Within PET-MAD-S 1.6+D3(BJ) (machine-learned potential), CH4N2S (P21/c) (at 2 GPa) is found to have a volume of 10.3 Å³/atom. In the lab, CH4N2S (P21/c) at ambient pressure shows a volume of 11.88 Å³/atom (diffraction).

Within r2SCAN, HfPdSi (Pnma) (-1.5% biaxial strain in the (001) plane) is found to have a longest distance from Pd to its first shell of neighbours of 3.107 Å and a strain normal to the (001) plane of 1.117 %.

NbCoNiAl (F-43m) was studied in r2SCAN (remark: doubtful), where its magnetic moment equals 0.37 μB/atom.

Within SevenNet-0+D3(BJ) (machine-learned potential), CO<sub>2</sub> (carbon dioxide) (Pbcn) (at 8 GPa) is found to have a volume of 9.8 Å³/atom. Measurements on CO2 (Pa-3) at ambient pressure find a volume of 14.82 Å³/atom (150 K, diffraction).

SrGaSiH (P3m1) (+2.4% biaxial strain in the (10-10) plane, other dimensions held) was studied in PBEsol (remark: without LO-TO splitting), where its highest zone-center phonon equals 1091 cm-1.

Within HLE17, LiY<sub>2</sub>RuO<sub>6</sub> (C2/m) (at 20 GPa) is found to have a magnetic moment of 0.30 μB/atom.

TiZnSn (P63/mmc) was studied in MACE-MPA-0 (machine-learned potential), where its lowest optical phonon at the zone centre (negative if imaginary) equals 50.14 cm⁻¹.

Within PET-OMat-S (machine-learned potential), HgZn<sub>3</sub>SSe<sub>3</sub> (Cm) is found to have a lowest optical phonon at the zone centre (negative if imaginary) of 28.87 cm⁻¹.

V<sub>3</sub>Ni<sub>2</sub> (C2/c) was studied in r²SCAN+rVV10, where its density of states within about 0.4 eV of the Fermi level equals 1.142 states/eV per atom.

Within WC, Sr<sub>2</sub>LaMn<sub>2</sub>O<sub>7</sub> (I4mm) (no spin) is found to have a density of states within about 0.4 eV of the Fermi level of 0.820 states/eV per atom.

Within PET-MAD-S 1.6 (machine-learned potential), HfZr<sub>3</sub>Si<sub>8</sub> (P-1) is found to have a formation energy of -0.64 eV/atom.

Y3Al3In2N8 (P2/m) (on the lattice of Y3Sc3In2N8) was studied in HSE06, where its computed band gap equals 2.58 eV.

NbMoCo<sub>3</sub>Al<sub>3</sub> (Pmm2) was studied in HSE06, where its magnetic moment equals 0.70 μB/atom.

Within vdW-DF-C09, BaFeSb<sub>2</sub>O<sub>6</sub> (R3) (remark: doubtful: it relaxed to a cell whose proportions differ from the given one's by over 8%) is found to have a volume of 14.9 Å³/atom.

PbZn<sub>4</sub>Se<sub>5</sub> (I-4m2) was studied in r2SCAN (remark: doubtful), where its hole mass (harmonic mean over directions) equals 0.319 m_e.

La<sub>6</sub>Al<sub>2</sub>NO (Fm-3m) (-1% biaxial strain in the (110) plane) was studied in MACE-MPA-0 (machine-learned potential), where its energy relative to the unstrained cell equals 1.938 meV/atom and its mean in-plane stress, positive in tension equals -1.217 GPa.

AgGaSe<sub>2</sub> (silver selenogallate) (Ama2) was studied in r2SCAN, where its density of states within about 0.4 eV of the Fermi level equals 0.144 states/eV per atom and its energy relative to the I-42d order equals 78.25 meV/atom.

MoIr3 (P63/mmc) (-1.5% uniaxial strain along [1-100]) was studied in r²SCAN-L, where its volume equals 14.6 Å³/atom. Experimentally, unstrained MoIr3 (P63/mmc) has a volume of 14.29 Å³/atom (diffraction).

Hf<sub>3</sub>Au<sub>3</sub>Zn<sub>3</sub>Al<sub>2</sub>Ga (P-1) was studied in HSE06, where its computed band gap equals 0.00 eV.

C<sub>2</sub>N<sub>2</sub> (oxalonitrile) (Pbca) (+2% biaxial strain in the (001) plane) was studied in r²SCAN+D4, where its computed smallest direct gap equals 5.173 eV.

TaNi<sub>2</sub>B<sub>4</sub> (Immm) (at 1.5 GPa) was studied in SOGGA, where its density of states within about 0.2 eV of the Fermi level equals 0.385 states/eV per atom.

Within HSE06, Sr<sub>3</sub>MnN<sub>3</sub> (P6<sub>3</sub>/m) (+1% biaxial strain in the (0001) plane, other dimensions held) is found to have a magnetic moment of 0.29 μB/atom.

Within PBE0-1/3, La<sub>7</sub>YO<sub>12</sub> (Pm) (at 3 GPa) is found to have a computed band gap of 5.15 eV.

Ta<sub>4</sub>TiAl<sub>3</sub> (Fmmm) was studied in PBEsol, where its density of states within about 0.2 eV of the Fermi level equals 0.868 states/eV per atom.

Within r²SCAN+rVV10, CsCl-type IrAl (+1.5% biaxial strain in the (111) plane, other dimensions held) (remark: doubtful) is found to have a mean Fermi velocity of 4.342 10⁵ m/s.

Ta<sub>6</sub>Pt<sub>7</sub> (R-3m) was studied in HSE06, where its density of states within about 0.4 eV of the Fermi level equals 0.612 states/eV per atom.

Within HSE06, Sn<sub>4</sub>PbSiN<sub>2</sub> (P2/m) (remark: without LO-TO splitting) is found to have a highest zone-center phonon of 446 cm-1.

Ti4CoS8 (C2/m) was studied in HSE06, where its computed band gap equals 0.00 eV.

Hf<sub>2</sub>TiFe<sub>4</sub>Ge<sub>4</sub> (Immm) was studied in r2SCAN, where its magnetic moment equals 0.74 μB/atom.

Within vdW-DF-cx, Na2IrF6 (P-31m) is found to have a density of states within about 0.2 eV of the Fermi level of 0.835 states/eV per atom, a spin polarisation near the Fermi level of -96.66 % and a largest spin moment on one atom of 0.667 μB.

In3TeSeS2 (P1) was studied in PET-MAD-S 1.6 (machine-learned potential), where its volume equals 25.4 Å³/atom.

Pb4S3Se (Pmm2) was studied in HSE06, where its computed smallest direct gap equals 1.573 eV.